Computed values

compound & space group & system & functional & result & lab value \\
\hline
FePtPd₂Ni₁₂ & #25 & - & DFT-r2SCAN & unit-cell parameter a 4.137 angstrom; unit-cell parameter b 5.098 angstrom; lattice parameter c 8.776 angstrom & - \\
TeO2 & P212121 & - & DFT-r2SCAN & unit-cell parameter a 4.407 angstrom; unit-cell parameter b 4.871 angstrom; lattice parameter c 8.762 angstrom & a = 4.343 Å (single crystal, 296 K, single-crystal X-ray diffraction, on the paper's own axes) \\
Ba₃Zn₂P₄ & #12 & In_Zn, 1-in-8 replacement & DFT-r2SCAN & unit-cell parameter a 16.54 angstrom; unit-cell parameter b 4.401 angstrom; lattice parameter c 7.076 angstrom; mean dopant–neighbour distance over the 4 closest atoms 2.628 angstrom; volume change per atom 1.066 % & - \\
Cu3Au-type MnPt₃ & - & Co_Mn, 11.1% Co substitution & DFT-PBEsol & unit-cell parameter a 3.870 angstrom; mean dopant–neighbour distance over the 12 closest atoms 2.721 angstrom; volume change per atom -0.219 % & - \\
Y2SSe2 & Cmcm & Sb substituting for S, 1 in 6 & DFT-r2SCAN & unit-cell parameter a 3.965 angstrom; unit-cell parameter b 13.19 angstrom; lattice parameter c 9.683 angstrom; mean dopant–neighbour distance over the 4 closest atoms 2.927 angstrom; volume change per atom 2.363 % & - \\
La₂CuSn₆ & #38 & - & DFT-r2SCAN & unit-cell parameter a 4.540 angstrom; unit-cell parameter b 4.503 angstrom; lattice parameter c 23.82 angstrom; crystallographic density Dx 7.184 g/cm^3; average nearest-neighbor distance ⟨dNN⟩ 2.847 angstrom; shortest interatomic distance 2.515 angstrom & - \\
alpha-Ti₃C₂Si & - & S_C, 1-in-16 replacement & DFT-r2SCAN & unit-cell parameter a 3.086 angstrom; lattice parameter c 17.74 angstrom; mean dopant–neighbour distance over the 6 closest atoms 2.283 angstrom; volume change per atom 1.591 % & - \\
In₅GaP₄As₂ & #8 & - & DFT-HSE06 & unit-cell parameter a 21.64 angstrom; unit-cell parameter b 4.170 angstrom; lattice parameter c 7.224 angstrom; crystallographic density Dx 4.955 g/cm^3; average nearest-neighbor distance ⟨dNN⟩ 2.506 angstrom; lattice parameter β (conventional cell) 109.4 degrees & - \\
Sc₃PdNi₂ & #123 & Co_Ni, 1-in-8 replacement & DFT-r2SCAN & unit-cell parameter a 3.182 angstrom; lattice parameter c 9.647 angstrom; mean dopant–neighbour distance over the 8 closest atoms 2.725 angstrom; volume change per atom -0.370 % & - \\
La2AsSe & P4/mmm & - & DFT-r2SCAN & unit-cell parameter a 4.352 angstrom; lattice parameter c 6.136 angstrom & - \\
Co₂Al₂Ge & #164 & - & DFT-r2SCAN & unit-cell parameter a 3.944 angstrom; lattice parameter c 4.906 angstrom & - \\
CsReF₆ & #148 & - & DFT-PBEsol & unit-cell parameter a 8.045 angstrom; lattice parameter c 8.049 angstrom & a = 7.853 Å (single crystal, 293 K, single-crystal XRD) \\
Ni₂AlO₄ & #141 & Zn_Al, 1-in-4 replacement & DFT-r2SCAN & unit-cell parameter a 5.747 angstrom; lattice parameter c 8.082 angstrom; mean dopant–neighbour distance over the 4 closest atoms 1.965 angstrom; volume change per atom 0.764 % & - \\
YScZnIn & P42/mmc & - & DFT-r2SCAN & unit-cell parameter a 5.017 angstrom; lattice parameter c 7.221 angstrom; crystallographic density Dx 5.739 g/cm^3; average nearest-neighbor distance ⟨dNN⟩ 3.091 angstrom; average bond length from Y to its 8 closest atoms 3.091 angstrom & - \\
MgY₃Cu₈ & #8 & - & DFT-r2SCAN & unit-cell parameter a 8.905 angstrom; unit-cell parameter b 5.145 angstrom; lattice parameter c 8.957 angstrom & - \\
D022 TaAl₃ & - & Zn_Ta, 1-in-9 replacement & DFT-r2SCAN & unit-cell parameter a 3.859 angstrom; lattice parameter c 8.441 angstrom; mean dopant–neighbour distance over the 12 closest atoms 2.825 angstrom; volume change per atom 0.473 % & - \\
HgGaTeI & #156 & - & r²SCAN+D3(BJ) & unit-cell parameter a 4.135 angstrom; lattice parameter c 8.994 angstrom; crystallographic density Dx 6.542 g/cm^3; average nearest-neighbor distance ⟨dNN⟩ 2.664 angstrom; average bond length from Ga to its 4 closest atoms 2.632 angstrom & - \\
MgZnAl & #157 & - & DFT-r2SCAN & unit-cell parameter a 6.781 angstrom; lattice parameter c 3.949 angstrom & - \\
SnPt2S2Se4 & P3m1 & - & r²SCAN+D3(BJ) & unit-cell parameter a 3.699 angstrom; lattice parameter c 16.59 angstrom & - \\
Sn₃Sb₂Se₆ & #162 & Al_Sn (site 2 of 2), 1-in-9 replacement & DFT-r2SCAN & unit-cell parameter a 6.996 angstrom; lattice parameter c 7.525 angstrom; mean dopant–neighbour distance over the 6 closest atoms 2.639 angstrom; volume change per atom 0.055 % & - \\
D019 Fe₃Ga & - & Sc_Ga, 1-in-6 replacement & DFT-r2SCAN & unit-cell parameter a 5.227 angstrom; lattice parameter c 4.255 angstrom; mean dopant–neighbour distance over the 12 closest atoms 2.692 angstrom; volume change per atom 3.261 % & - \\
Zr4ZnInC2 & P-6m2 & - & DFT-r2SCAN & unit-cell parameter a 3.339 angstrom; lattice parameter c 14.71 angstrom; crystallographic density Dx 6.656 g/cm^3; average nearest-neighbor distance ⟨dNN⟩ 2.497 angstrom; shortest interatomic distance 2.292 angstrom & - \\
MnFe₄B₂P & #69 & Re_Mn, 1-in-4 replacement & DFT-PBEsol & unit-cell parameter a 7.729 angstrom; unit-cell parameter b 7.739 angstrom; lattice parameter c 10.04 angstrom; mean dopant–neighbour distance over the 4 closest atoms 2.219 angstrom; volume change per atom 1.527 % & - \\
Zr₂TiS₂Se₄ & #156 & - & r²SCAN+D3(BJ) & unit-cell parameter a 3.672 angstrom; lattice parameter c 18.03 angstrom & - \\
xifengite (Fe₅Si₃) & - & Ni_Si, 1-in-12 replacement & DFT-r2SCAN & unit-cell parameter a 6.725 angstrom; lattice parameter c 4.653 angstrom; mean dopant–neighbour distance over the 11 closest atoms 2.486 angstrom; volume change per atom 0.873 % & - \\
InAlPSb & #156 & Sn_Sb (next to 1 Al and 3 In), 1-in-18 replacement & DFT-r2SCAN & unit-cell parameter a 4.234 angstrom; lattice parameter c 14.10 angstrom; mean dopant–neighbour distance over the 4 closest atoms 2.683 angstrom; volume change per atom -0.206 % & - \\
TiPd₂ & #139 & Zr_Ti, 1-in-9 replacement & DFT-r2SCAN & unit-cell parameter a 3.276 angstrom; lattice parameter c 8.667 angstrom; mean dopant–neighbour distance over the 14 closest atoms 2.927 angstrom; volume change per atom 1.448 % & - \\
In₃Al₂NP₄ & #8 & - & DFT-r2SCAN & unit-cell parameter a 6.722 angstrom; unit-cell parameter b 19.56 angstrom; lattice parameter c 3.932 angstrom & - \\
Co₂Ga₂Ge & #164 & - & DFT-r2SCAN & unit-cell parameter a 3.953 angstrom; lattice parameter c 4.907 angstrom; crystallographic density Dx 8.250 g/cm^3; average nearest-neighbor distance ⟨dNN⟩ 2.402 angstrom; shortest interatomic distance 2.379 angstrom & - \\
MgBiO₃ & #146 & Pb_Bi (site 1 of 2), 7.14% Pb substitution & DFT-r2SCAN & unit-cell parameter a 5.538 angstrom; lattice parameter c 14.22 angstrom; mean dopant–neighbour distance over the 6 closest atoms 2.383 angstrom; volume change per atom -0.124 % & - \\
Ca₃Pd₂ & #127 & - & DFT-r2SCAN & unit-cell parameter a 7.785 angstrom; lattice parameter c 4.159 angstrom & - \\
Ag₂CdSnS₄ & #6 & - & DFT-r2SCAN & unit-cell parameter a 6.781 angstrom; unit-cell parameter b 4.023 angstrom; lattice parameter c 7.280 angstrom & - \\